| Formula | Symmetry | System | Method | Remark | Result | expt. |
|---|---|---|---|---|---|---|
| rhombohedral C1 Ge1 Si2 | #160 | - | PBE | - | a-axis length 3.558 Å; unit-cell edge length c 17.77 Å; crystallographic density Dx 3.602 g cm⁻³; mean nearest-neighbor separation 2.059 Å; shortest C–neighbor distance in the first coordination shell 1.910 Å; distance from C to its farthest first-shell neighbor 2.148 Å | - |
| tetragonal calcium aluminum tantalum oxide (Ca₂AlTaO₆) | #87 | at 4 gigapascals | LDA | - | a-axis length 5.263 Å; unit-cell edge length c 7.632 Å; crystallographic density Dx 6.034 g cm⁻³; mean nearest-neighbor separation 1.977 Å; shortest O–neighbor distance in the first coordination shell 1.861 Å; distance from O to its farthest first-shell neighbor 1.957 Å | - |
| CoZn4O5 | P3m1 | - | PBEsol | - | a-axis length 3.211 Å; unit-cell edge length c 25.67 Å; crystallographic density Dx 5.804 g cm⁻³; mean nearest-neighbor separation 1.942 Å | - |
| monoclinic titanium platinum nickel silicide (Ti₂PtNiSi₄) | #6 | biaxially strained by -0.5% in the (010) plane | PBE | - | a-axis length 5.891 Å; b-axis length 2.983 Å; unit-cell edge length c 6.605 Å; crystallographic density Dx 6.607 g cm⁻³; mean nearest-neighbor separation 2.448 Å; shortest Si–neighbor distance in the first coordination shell 2.375 Å | - |
| rhombohedral Pb1 S1 Sn1 Te1 | #160 | biaxially strained by -1.2% in the (112̄0) plane | PBE | - | a-axis length 4.350 Å; unit-cell edge length c 21.32 Å; crystallographic density Dx 6.852 g cm⁻³; mean nearest-neighbor separation 2.937 Å; shortest S–neighbor distance in the first coordination shell 2.833 Å; out-of-plane strain ε⊥ for the (112̄0) orientation 0.930 % | - |
| trigonal Co-Pt-Cu compound CoPtCu | #156 | - | PBE | - | a-axis length 2.675 Å; unit-cell edge length c 6.377 Å; crystallographic density Dx 13.34 g cm⁻³; mean nearest-neighbor separation 2.567 Å; shortest Co–neighbor distance in the first coordination shell 2.531 Å; distance from Co to its farthest first-shell neighbor 2.675 Å | - |
| rhombohedral lead hafnium titanium oxide (Pb₂HfTiO₆) | #160 | - | PBEsol | - | a-axis length 5.680 Å; unit-cell edge length c 14.07 Å; crystallographic density Dx 9.335 g cm⁻³; mean nearest-neighbor separation 2.061 Å | - |
| tetragonal Cl1 Mg1 N3 Zr2 | #123 | - | PBEsol | - | a-axis length 3.165 Å; unit-cell edge length c 9.459 Å; crystallographic density Dx 4.982 g cm⁻³; mean nearest-neighbor separation 2.213 Å | - |
| monoclinic ordered AlP₀.₇₅As₀.₂₅ | #6 | biaxially strained by +1.5% in the (100) plane | PBEsol | - | a-axis length 9.517 Å; b-axis length 3.964 Å; unit-cell edge length c 9.708 Å; crystallographic density Dx 2.667 g cm⁻³; mean nearest-neighbor separation 2.389 Å; shortest Al–neighbor distance in the first coordination shell 2.370 Å | - |
| PbVCrO4 | Pnma | - | PBE+U | - | a-axis length 9.728 Å; b-axis length 3.134 Å; unit-cell edge length c 10.99 Å | - |
| orthorhombic Bi2 Sb1 Sr3 V1 | #64 | - | PBE | - | a-axis length 20.72 Å; b-axis length 7.061 Å; unit-cell edge length c 13.84 Å | - |
| NbW2MoS8 | Pmm2 | -1% biaxial strain in the (010) plane | PBE+D3(BJ) | - | a-axis length 3.161 Å; b-axis length 12.01 Å; unit-cell edge length c 5.482 Å; crystallographic density Dx 6.490 g cm⁻³; mean nearest-neighbor separation 2.405 Å; shortest Mo–neighbor distance in the first coordination shell 2.402 Å | - |
| orthorhombic disodium chromate | #63 | - | PBE | doubtful | a-axis length 5.984 Å; b-axis length 9.362 Å; unit-cell edge length c 7.171 Å; crystallographic density Dx 2.678 g cm⁻³; mean nearest-neighbor separation 1.856 Å | a = 5.862, b = 9.251, c = 7.145 Å (diffraction, on the paper's own axes), density 2.723 g/cm³ (orthorhombic, 298 K) |
| defect chalcopyrite HgAl₂Te₄ | - | at 1 gigapascals | PBEsol | - | a-axis length 6.053 Å; unit-cell edge length c 11.70 Å; crystallographic density Dx 5.925 g cm⁻³; mean nearest-neighbor separation 2.647 Å; shortest Te–neighbor distance in the first coordination shell 2.619 Å; distance from Te to its farthest first-shell neighbor 2.802 Å | HgAl2Te4 (defect chalcopyrite (uncertain), I-4) at ambient pressure: a = 6.004, c = 12.11 Å (298 K); HgAl2Te4 (defect chalcopyrite, I-4) at ambient pressure: density 5.81 g/cm³ (structure assignment uncertain) |
| orthorhombic ordered W₀.₅Mo₁.₅N | #44 | - | PBE | - | a-axis length 4.213 Å; b-axis length 4.241 Å; unit-cell edge length c 8.236 Å; crystallographic density Dx 11.28 g cm⁻³; mean nearest-neighbor separation 2.121 Å; shortest N–neighbor distance in the first coordination shell 2.113 Å | - |
| 3R-molybdenum diselenide | - | biaxially strained by +2% in the (0001) plane | PBE+D3(BJ) | - | a-axis length 3.349 Å; unit-cell edge length c 18.75 Å; crystallographic density Dx 6.943 g cm⁻³; mean nearest-neighbor separation 2.541 Å; shortest Mo–neighbor distance in the first coordination shell 2.541 Å; distance from Mo to its farthest first-shell neighbor 2.542 Å | unstrained MoSe2 (3R, R3m): a = 3.292, c = 19.392 Å; unstrained MoSe2 (P63/mmc): density 6.9 g/cm³ |
| trigonal Al3 B5 N8 | #156 | at 1 gigapascals | r2SCAN+D3(BJ) | - | a-axis length 2.620 Å; unit-cell edge length c 26.44 Å; crystallographic density Dx 2.611 g cm⁻³; mean nearest-neighbor separation 1.624 Å; shortest Al–neighbor distance in the first coordination shell 1.653 Å; distance from Al to its farthest first-shell neighbor 2.030 Å | - |
| rhombohedral bismuth phosphide | #160 | - | PBEsol | - | a-axis length 4.069 Å; unit-cell edge length c 10.37 Å; crystallographic density Dx 8.041 g cm⁻³; mean nearest-neighbor separation 2.749 Å; minimum distance from Bi to any other atom 2.749 Å | - |
| orthorhombic barium strontium hafnium oxide (BaSrHf₂O₆) | #65 | - | PBE | - | a-axis length 8.299 Å; b-axis length 8.345 Å; unit-cell edge length c 4.192 Å; crystallographic density Dx 7.755 g cm⁻³; mean nearest-neighbor separation 2.231 Å | - |
| Mg3CdHgSSe4 | Pm | - | PBEsol | - | a-axis length 7.291 Å; b-axis length 4.226 Å; unit-cell edge length c 17.27 Å; crystallographic density Dx 4.623 g cm⁻³; mean nearest-neighbor separation 2.549 Å; conventional-cell β 97.91 ° | - |
| AgMg2GaSe4 | Pmn21 | +1.2% biaxial strain in the (010) plane | r2SCAN | - | a-axis length 8.557 Å; b-axis length 7.012 Å; unit-cell edge length c 6.901 Å; crystallographic density Dx 4.348 g cm⁻³; mean nearest-neighbor separation 2.487 Å; shortest Mg–neighbor distance in the first coordination shell 2.567 Å | - |
| orthorhombic As1 Br1 In1 Tl1 | #69 | biaxially strained by +2% in the (100) plane | PBEsol | - | a-axis length 6.969 Å; b-axis length 11.04 Å; unit-cell edge length c 11.88 Å; crystallographic density Dx 6.889 g cm⁻³; mean nearest-neighbor separation 2.856 Å; shortest As–neighbor distance in the first coordination shell 2.646 Å | - |
| ZrTiS4 | I-4m2 | -1% biaxial strain in the (110) plane | PBEsol | - | a-axis length 4.927 Å; unit-cell edge length c 10.30 Å; crystallographic density Dx 3.553 g cm⁻³; mean nearest-neighbor separation 2.422 Å; shortest Zr–neighbor distance in the first coordination shell 2.471 Å; distance from Zr to its farthest first-shell neighbor 2.518 Å | - |
| orthorhombic Pt-Ni-Al compound PtNi₂Al₃ | #42 | -1.2% [100] uniaxial strain | r2SCAN | - | a-axis length 4.682 Å; b-axis length 8.306 Å; unit-cell edge length c 8.189 Å; crystallographic density Dx 8.207 g cm⁻³; mean nearest-neighbor separation 2.408 Å; shortest Al–neighbor distance in the first coordination shell 2.418 Å | - |
| monoclinic Al1 P1 S2 Te2 | #5 | - | PBE+D3(BJ) | - | a-axis length 8.375 Å; b-axis length 9.490 Å; unit-cell edge length c 5.993 Å; crystallographic density Dx 3.668 g cm⁻³; mean nearest-neighbor separation 2.249 Å; conventional-cell β 134.2 ° | - |
| cubic zirconium dioxide | #225 | - | PBE | - | a-axis length 5.112 Å; crystallographic density Dx 6.127 g cm⁻³; mean nearest-neighbor separation 2.213 Å | a = 5.14 Å (cubic fluorite), density 5.89 g/cm³ (cubic, single crystal) |
| 1T-TaSe2 | P-3m1 | -3% biaxial strain in the (0001) plane | PBE+D3(BJ) | - | a-axis length 3.335 Å; unit-cell edge length c 6.236 Å; crystallographic density Dx 9.369 g cm⁻³; mean nearest-neighbor separation 2.579 Å; shortest Ta–neighbor distance in the first coordination shell 2.579 Å; distance from Ta to its farthest first-shell neighbor 2.579 Å | unstrained TaSe2 (1T, P-3m1): density 8.569 g/cm³; unstrained TaSe2 (P-3m1): a = 3.47, c = 6.256 Å (3 K, neutron powder diffraction) |
| CuPt-ordered InP₀.₅As₀.₅ | - | - | PBEsol | - | a-axis length 4.227 Å; unit-cell edge length c 20.73 Å; crystallographic density Dx 5.211 g cm⁻³; mean nearest-neighbor separation 2.568 Å | - |
| FeB-type titanium monosilicide | #62 | +1.5% [001] uniaxial strain | PBE | - | a-axis length 6.508 Å; b-axis length 3.637 Å; unit-cell edge length c 5.082 Å; crystallographic density Dx 4.193 g cm⁻³; mean nearest-neighbor separation 2.496 Å; shortest Si–neighbor distance in the first coordination shell 2.411 Å | TiSi (Pnma): a = 6.55, b = 3.64, c = 4.99 Å (published cell of synthetic TiSi, on the paper's own axes); unstrained TiSi (Pnma): density 4.21 g/cm³ (X-ray) |
| filled skutterudite LaOs₄P₁₂ | - | - | PBEsol | - | a-axis length 8.072 Å; crystallographic density Dx 8.030 g cm⁻³; mean nearest-neighbor separation 2.364 Å | a = 8.084 Å (powder) |
| monoclinic Hg6 S2 Se1 Te3 | #8 | biaxially strained by -2% in the (001) plane | LDA | - | a-axis length 15.85 Å; b-axis length 4.287 Å; unit-cell edge length c 10.64 Å; crystallographic density Dx 8.237 g cm⁻³; mean nearest-neighbor separation 2.600 Å; shortest Se–neighbor distance in the first coordination shell 2.617 Å | - |
| orthorhombic Ge1 N4 Si2 | #74 | biaxially strained by -2.4% in the (001) plane | PBE | - | a-axis length 5.487 Å; b-axis length 5.507 Å; unit-cell edge length c 8.108 Å; crystallographic density Dx 5.011 g cm⁻³; mean nearest-neighbor separation 1.817 Å; shortest N–neighbor distance in the first coordination shell 1.770 Å | - |